cyclododecasulfur (S); r²SCAN+D3(BJ); average volume per atom 26 A^3/atom; vs measured: volume = 26.05 Å³/atom (diffraction)
Hf$_{2}$CAs (space group No. 194), +1% biaxial strain in the (0001) plane; DFT-PBEsol; average volume per atom 16 A^3/atom
Ir$_{2}$AgRu$_{4}$ (space group No. 44); DFT-r2SCAN; average volume per atom 14 A^3/atom
SiSSe (space group No. 14), +1% uniaxial strain along [001]; HSE06+D3; average volume per atom 26 A^3/atom
Mg3Sc2Co2 (space group C2/m), -0.8% uniaxial strain along [001]; DFT-r2SCAN; average volume per atom 18 A^3/atom
Cu2HgSiS4 (space group I-42m), at 8 GPa; OFR2; average volume per atom 18 A^3/atom
Zr$_{2}$TiCo$_{2}$Si$_{3}$ (space group No. 36); DFT-r2SCAN; average volume per atom 15 A^3/atom
CdSnAs2 (space group Amm2); DFT-PBEsol; average volume per atom 28 A^3/atom
RbKH$_{2}$I$_{4}$ (space group No. 79); DFT-r2SCAN; average volume per atom 37 A^3/atom
AsAl3N2P2 (space group P3m1); PET-OMat-S (machine-learned potential); average volume per atom 16 A^3/atom
MnPt2Li (space group Fm-3m); DFT-r2SCAN (remark: not the ground state); average volume per atom 14 A^3/atom
In3GaAs2Sb2 (space group Pmm2); DFT-r2SCAN; average volume per atom 30 A^3/atom
Y2ZrIr3 (space group P4/mmm), +2% biaxial strain in the (001) plane; DFT-PBEsol; average volume per atom 19 A^3/atom
CTe$_{2}$ (space group No. 72), at 6 GPa; r²SCAN+D3(BJ); average volume per atom 21 A^3/atom
CuAlSSe (space group No. 24), +3% biaxial strain in the (010) plane; DFT-PBEsol (remark: doubtful: it relaxed to a cell whose proportions differ from the given one's by over 8%); average volume per atom 20 A^3/atom
In7PAs4Sb2 (space group R3m); r²SCAN+D3(BJ)-ATM; average volume per atom 30 A^3/atom
Pb$_{5}$HgSe$_{6}$ (space group No. 12), +0.75% biaxial strain in the (001) plane; PET-OMAD-S (machine-learned potential); average volume per atom 28 A^3/atom
Si (space group Ia-3), +3.6% uniaxial strain along [001]; r²SCAN+rVV10; average volume per atom 19 A^3/atom; vs measured: unstrained Si (Ia-3): volume = 18.26 Å³/atom (diffraction)
MoCu (space group No. 62); EAM (force field) (remark: doubtful: it relaxed to a cell whose proportions differ from the given one's by over 8%); average volume per atom 14 A^3/atom
TiPdSi (space group No. 186); DFT-PBEsol; average volume per atom 15 A^3/atom
ordered AlSe$_{0.5}$S$_{0.5}$ (space group No. 11); DFT (LDA); average volume per atom 22 A^3/atom
ZnAg$_{2}$C$_{2}$O$_{6}$ (space group No. 147); rev-vdW-DF2; average volume per atom 12 A^3/atom
ordered InAs$_{0.875}$Sb$_{0.125}$ (space group No. 115), +1.2% biaxial strain in the (001) plane; r²SCAN+D3(BJ)-ATM; average volume per atom 29 A^3/atom
TiNbSe (space group No. 129); rev-vdW-DF2; average volume per atom 18 A^3/atom
BeSe$_{2}$ (space group No. 194), at 2 GPa; PET-MAD-S 1.6 (machine-learned potential); average volume per atom 18 A^3/atom
CsRb$_{3}$P$_{2}$I$_{10}$ (space group No. 25); DFT-r2SCAN; average volume per atom 46 A^3/atom
Ag$_{3}$AsS$_{3}$Te (space group No. 160); DFT-PBEsol; average volume per atom 32 A^3/atom
HfZrCoSi2 (space group I-4m2); DFT-PBEsol; average volume per atom 16 A^3/atom
HgBiSb (space group No. 12); DFT-PBEsol; average volume per atom 30 A^3/atom
Zr$_{2}$Te (space group No. 63), +1.5% biaxial strain in the (010) plane; DFT-HSE06; average volume per atom 22 A^3/atom
ordered Sn$_{1.5}$Si$_{1.5}$Pb (space group No. 156), at 4 GPa; DFT-r2SCAN; average volume per atom 28 A^3/atom
Hf$_{2}$Ir$_{3}$CuSi$_{4}$ (space group No. 115); DFT-r2SCAN; average volume per atom 15 A^3/atom